compound & symmetry & observed & functional & remark & result \\
\hline
beta-Ga2Se3 & Cc, #9 & Ga2Se3 (phase not stated): formation enthalpy -406 kJ/mol & HSE06 & - & ΔH_f -0.7 eV per atom \\
La2C2S & C2/m, #12 & - & anisotropic Eliashberg theory in PBEsol & - & T_c (aniso. Eliashberg) 3.1 K \\
NaBe2P2 & P-3m1, #164 & - & PBEsol with the coupling to phonons & - & electronic specific heat coefficient γ 6.06 mJ/(mol K²) \\
LiMgAgZn & F-43m, #216 & - & r2SCAN & - & volume 16 A^3/atom \\
BaGe3 & Pm-3m, #221 & - & PBEsol & - & crystallographic density D_x 6.29 g/cm^3; density of states at the Fermi energy 0.21 per eV per atom \\
Cs4MoRe2O12 & I-42d, #122 & - & r2SCAN & - & volume 24 A^3/atom \\
LiLaPd2 & Fm-3m, #225 & - & r2SCAN & - & crystallographic density D_x 7.27 g/cm^3; formation energy with respect to competing phases 152 meV atom⁻¹; atomisation energy per atom 3.97 eV per atom; density of states at the Fermi energy 0.38 per eV per atom \\
MgMn3N & Pm-3m, #221 & - & r2SCAN & - & ΔH_f -0.3 eV per atom \\
BaPdPb & P213, #198 & - & r2SCAN with spin-orbit coupling & - & average spin splitting at the Fermi level (r2SCAN) 94 meV \\
Li3MoF5 & Cm, #8 & - & r2SCAN+U & - & volume 11 A^3/atom \\
Cs2NaBi & F-43m, #216 & - & r2SCAN+rVV10 & - & ΔH_f -0.5 eV per atom \\
Ba3Ga3SbSi2O14 & P321, #150 & - & r2SCAN, for one domain at 0 K & - & absolute value of the piezoelectric charge constant d_33 along the c axis 0.0 pC/N \\
Zr5AlSn3 & P63/mcm & volume 21.16 Å³/atom (diffraction) & r2SCAN & - & volume 22 A^3/atom \\
NaHoS2 & R-3m, #166 & - & r2SCAN+rVV10 & - & largest principal effective mass of holes 2.35 m0; DOS effective mass m_d* for holes 1.89 m0; vertical energy spacing from the valence band edge to the next band below 0.00 eV; minimum energy spacing between the highest and second-highest valence bands near the band edge 0.00 eV \\
SrGeSeS & Cmc21 & - & HSE06 & - & calculated smallest direct gap 2.00 eV \\
AgNbO3 & R3c & AgNbO3 (perovskite): band gap 2.8 eV & HSE06 & - & calculated energy band gap 3.5 eV \\
Sc2Be2P3 & R-3m & - & anisotropic Eliashberg theory in PBEsol & - & T_c (aniso. Eliashberg) 0.0 K \\
K2(NH3)H2 & Cm, #8 & - & HSE06 & - & calculated energy band gap 4.4 eV \\
LaSF & P4/nmm, #129 & - & r2SCAN & - & compression modulus 99 GPa \\
TeO2 & Fdd2, #43 & TeO2 (P41212): formation enthalpy -321.96 kJ/mol, or -1.1123 eV/atom (298 K) & PBE0 & - & ΔH_f -0.9 eV per atom \\
PbBrF & P4/nmm, #129 & - & HSE06 with spin-orbit coupling & - & conduction-band-edge spin splitting calculated with HSE06 0.000 meV; HSE06 band gap including spin-orbit coupling 3.17 eV; HSE06 spin splitting at the valence band maximum 0.000 meV; HSE06 conduction-band-edge Rashba constant 0.00 eV Å; HSE06 Rashba coefficient α_R at the VBM 0.00 eV Å; HSE06 lowest direct band gap minus fundamental band gap, both including spin–orbit coupling 0.00 eV \\
Mg2IrH3 & Cmmm, #65 & - & r2SCAN & - & net spin moment 0.0 μB/atom \\
Ag2IrI6 & R-3, #148 & - & r2SCAN+rVV10 & the magnetic order is undecided & highest magnetic moment on any atom 0.04 μ_B; J_s 0.01 T; abs((N_↑ − N_↓)/(N_↑ + N_↓)) at E_F 9 %; energy change from FM to the most stable non-FM ordering 0.0 meV per magnetic atom \\
ThIr2Si2 & I4/mmm, #139 & - & PBEsol, quasi-harmonic to first order & - & α_L (directional mean, 300 K, PBEsol) 6.8 ppm/°C; average linear thermal expansion coefficient from 300 to 1000 K calculated with PBEsol 7.3 ppm/°C; GGA-PBEsol mean Grüneisen coefficient at 300 K 1.83; α_V B_T (300 K, PBEsol) 4.10 MPa/K \\